Crystal  Symmetry  Case  Method  Remark  Result  observed
triclinic Cu2AlBS4  P1  -  DFT-HSE06  -  ρ_calc 3.727 g/cm^3; mean nearest-neighbor separation 2.055 angstrom; cell parameter a 6.216 angstrom; b lattice parameter 6.218 angstrom; c lattice constant 7.173 angstrom  -
orthorhombic Zr2Rh4NiPd  Cmmm  -  DFT-r2SCAN  -  volume 15.0 Å3/atom  -
monoclinic Li2CdSiS2Se2  Pc  -  DFT-HSE06  -  onset energy of strong light absorption (abs. coeff. 10/μm) 4.130 eV; reflectance (589 nm) 15.45 %; index of refraction at 589 nm 2.295; optical constant k at λ = 589 nm 0.000; index of refraction at 193 nm 2.390; optical constant k at λ = 193 nm 1.292  -
RaCaScBiO6  F-43m  -  RS-DDH  -  calculated smallest direct gap 4.062 eV  -
2H-GaS  -  applied [11-20]–[1-100] shear of +2.25%  LC-ωPBE  -  calculated smallest direct gap 7.718 eV  unstrained GaS (P63/mmc): smallest direct gap 2.79 eV (powder, diffuse reflectance)
trigonal AgScSe2  P3m1  -  DFT-HSE06  -  volume 24.0 Å3/atom  -
tetragonal MgHg2Be2Se5  I-4m2  -  PET-OMAD-S (machine-learned potential)  -  volume 23.0 Å3/atom  -
monoclinic CrAsS2  C2/m  -  r2SCAN+rVV10  doubtful: it includes the strain energy of another functional's geometry  enthalpy of formation -0.56 eV/atom  -
Ta2WN3  P3  -1.5% biaxial strain in the (0001) plane  PET-OMAD-S (machine-learned potential)  -  volume 10.8 Å3/atom  -
monoclinic Si5GeSb8  Cc  -  DFT-PBEsol  -  ρ_calc 4.962 g/cm^3; mean nearest-neighbor separation 2.614 angstrom; cell parameter a 10.84 angstrom; b lattice parameter 18.95 angstrom; c lattice constant 7.738 angstrom; lattice angle β of the conventional cell 90.22 degrees  -
NaLiV2S4  P-3m1  on the lattice of NaLiTa2S4  rVV10  -  bulk modulus 54 GPa  -
Hf4O4TeS3  I4mm  -  HSE06+D3(BJ)  -  calculated smallest direct gap 2.097 eV; 50th-percentile optical transition energy 6.417 eV  -
trigonal Sn4CGe3  P3m1  -  DFT-r2SCAN  -  ρ_calc 5.756 g/cm^3; mean nearest-neighbor separation 2.452 angstrom; cell parameter a 4.110 angstrom; c lattice constant 13.90 angstrom; mean first-shell distance at the Sn site 2.572 angstrom  -
rhombohedral SrCa3Pt2Pd  R3m  R3m ordered phase, 25% dissimilar pairs  HISS  doubtful: it includes the strain energy of another functional's geometry  ΔE relative to the R3m ordered structure (50% unlike pairs) 4.985 meV atom⁻¹  -
trigonal Ir2Ni  P-3m1  (11-20)-plane biaxial strain: -1.5%  vdW-DF2  -  density of states within about 0.2 eV of the Fermi energy 1.229 states/eV per atom; average Fermi velocity 4.185 10⁵ m/s  -
trigonal Pb2Mg2SSe3  P3m1  -  DFT-HSE06  -  ρ_calc 4.896 g/cm^3; mean nearest-neighbor separation 2.641 angstrom; cell parameter a 4.191 angstrom; c lattice constant 16.32 angstrom; average nearest-neighbor distance at the 4-coordinate Mg site 2.558 angstrom  -